{"compound": "PdCo2RhO6", "space_group": "R3", "system": "R3 order with 50% unlike pairs", "method": "DFT-PBEsol", "net magnetization [μB per atom]": 0.09}
{"compound": "FeIr₅Ta₂", "space_group": "Amm2, no. 38", "method": "MS1", "net magnetization [μB per atom]": 0.10}
{"compound": "Cu₂USi₂", "space_group": "P4/nmm, no. 129", "method": "DFT-HSE06", "net magnetization [μB per atom]": 0.43, "experiment": "Cu2USi2 (I4/mmm): saturation moment per atom 0.31 μB (single crystal, 4.2 K, magnetisation)"}
{"compound": "VNbS₂Se₂", "space_group": "P3̄m1, no. 164", "system": "spins alternating (0001) planes", "method": "rVV10", "net magnetization [μB per atom]": 0.00}
{"compound": "Fe₄PdCo₂", "space_group": "I4mm, no. 107", "system": "+1.6% biaxial strain in the (110) plane, other dimensions held", "method": "DFT-HSE06", "net magnetization [μB per atom]": 2.32}
{"compound": "Fe5CoNi", "space_group": "Cm", "system": "-4.5% biaxial strain in the (100) plane, other dimensions held", "method": "optB88-vdW", "net magnetization [μB per atom]": 2.10}
{"compound": "Cu₃FeC₆N₆", "space_group": "P3̄1m, no. 162", "system": "on the lattice of FeAg3C6N6", "method": "mBEEF", "net magnetization [μB per atom]": 0.06}
{"compound": "Al₃Co₆Y₂B", "space_group": "P6̄m2, no. 187", "method": "mTASK", "remark": "doubtful", "net magnetization [μB per atom]": 0.48}